DFT results

crystal; symmetry; system; method; remark; result; experiment
Sn3SeTe2; C2/m; -; r²SCAN; -; "shortest bond length from Sn to its first coordination sphere 3.028 Å; d_max from Sn to its first coordination shell 3.209 Å"; -
hexagonal C5 Nb3 Ta2; P-6m2; -; PBEsol; -; DOS within ~0.2 eV of E_F 0.791 states/eV per atom; -
trigonal Cd1 Hg1 Se1 Te1; P3m1; -; PET-OMAD-S (machine-learned potential); -; "Voigt–Reuss–Hill shear modulus 12.48 GPa; E_VRH 34.19 GPa; elastic stiffness c11 60.41 GPa; elastic stiffness c12 37.64 GPa; elastic stiffness c13 31.14 GPa; elastic stiffness c33 73.82 GPa"; -
Ge2As2Te5; P-3m1; P-3m1 order with 0% unlike pairs; PBEsol; doubtful: it includes the strain energy of another functional's geometry; heat of formation 0.01 eV atom⁻¹; -
PtNiGe; Pm; +1% uniaxial strain along [001]; PBEsol; -; "DOS within ~0.2 eV of E_F 0.270 states/eV per atom; E(ε) − E(0) 0.409 meV/atom; uniaxial stress (tension positive) 1.031 GPa"; -
orthorhombic Al1 Cu1 Sb2 Zn1; Pmmm; -; PBE+D3(BJ); -; volume 21.1 Å3/atom; -
CaZnF4; P4/mmm; -; PBE; -; volume 12.4 Å3/atom; CaZnF4 (I41/a): volume = 13.00 Å³/atom (diffraction)
NiPS3; C2/m; +0.75% biaxial strain in the (001) plane; rVV10; -; "d_max from Ni to its first coordination shell 2.476 Å; relative change in the (001) interplanar spacing -0.350 %"; -
cubic O1 Zn1; F-43m; -; GW (G₀W₀@PBE); -; calculated band gap E_g 1.68 eV; band gap = 3.27 eV (zinc blende)
zinc-blende CdTe; F-43m; -; PBE; -; "Voigt–Reuss–Hill shear modulus 13.36 GPa; E_VRH 35.58 GPa; elastic stiffness c11 46.15 GPa; elastic stiffness c12 29.90 GPa; elastic stiffness c44 18.63 GPa"; shear modulus = 13.9 GPa (polycrystal), Young's modulus = 37.3 GPa, C11 = 53.8 GPa (293 K), C12 = 36.81 GPa (zincblende, 298 K), C44 = 20.44 GPa (zincblende, 300 K)
tetragonal Hf1 O6 Pb2 Ti1; I4/m; -0.75% (001) biaxial strain; PET-OMat-S (machine-learned potential); -; volume 13.2 Å3/atom; -
face-centered cubic Pt; -; P = 6 GPa; PBEsol; -; "cell length a 3.891 Å; calculated density 22.00 g/cm^3; mean nearest-neighbour (NN) spacing 2.751 Å; shortest bond length from Pt to its first coordination sphere 2.751 Å; d_max from Pt to its first coordination shell 2.751 Å; relative volume variation -1.944 %"; "Pt (cubic, Fm-3m) at ambient pressure: a = 3.92 Å; Pt (native platinum, Fm-3m) at ambient pressure: density = 21.45 g/cm³"
Ge3HfSn2O9; P4mm; on the lattice of Ge3HfTi2O9; rVV10; -; directionally averaged hole effective mass (harmonic mean) 0.938 m₀; -
trigonal In4 N8 Sc3 Y1; P3m1; -3% biaxial (11-20) strain at constant perpendicular cell length; r²SCAN; -; "mean nearest-neighbour (NN) spacing 2.102 Å; shortest bond length from Y to its first coordination sphere 2.151 Å; d_max from Y to its first coordination shell 2.288 Å"; -
SnGeSi4; Imm2; -2.25% biaxial strain in the (001) plane; PET-OMat-S (machine-learned potential); without LO-TO splitting; ω_max(Γ) 465 1/cm; -
monoclinic ZrO2; P21/c; +0.75% uniaxial strain along [010]; r²SCAN; -; electron effective mass m* 1.37 m₀; -